crystal, symmetry, system, theory, remark, volume [Å³/atom], experiment
AgPd2Sn, R3m, -, DFT (PBEsol), -, 16.4, -
B20 RuGe, P213, -1% strain applied along the [110] axis, DFT (PBEsol), -, 14.0, -
Sb2S2Te, I4/mmm, at 3 GPa, SevenNet-0 (machine-learned potential), -, 24.2, -
w-boron nitride, -, +2% strain applied along the [0001] axis, DFT (PBEsol), -, 6.0, unstrained BN (F-43m): volume = 5.91 Å³/atom (diffraction)
MnCo2Fe, P4mm, -, DFT (PBE), doubtful, 11.0, -
CdHgSTe, R3m, at 0.5 GPa, DFT (PBEsol), -, 29.2, -
AlGaB2N4, Cm, under biaxial strain of -1.2% in the (001) plane, DFT (PBEsol), -, 8.1, -
Zr3HfCN3, Amm2, -, DFT (PBEsol), -, 11.9, -
Ba8Sb4OH2, I4/mmm, -, PET-OMat-S (machine-learned potential), -, 35.2, -
ZrCoP2, P4/nmm, +2% strain applied along the [001] axis, MACE-MPA-0 (machine-learned potential), -, 14.3, -
TiGe2, I4/mmm, -, optB86b-vdW, -, 16.1, TiGe2 (Fddd): volume = 15.97 Å³/atom (diffraction)
PtAg3, Pm-3m, -, r2SCAN meta-GGA, -, 16.7, -
MoWV2S8, Pmm2, under biaxial strain of +3% in the (010) plane, optB88-vdW, -, 18.7, -
SnSiC2, Pmm2, -, DFT-LDA, -, 14.7, -
AgCo, Cmmm, -, DFT (PBEsol), -, 13.9, -
ZrBrCl, P4/nmm, -, DFT-LDA, -, 21.3, -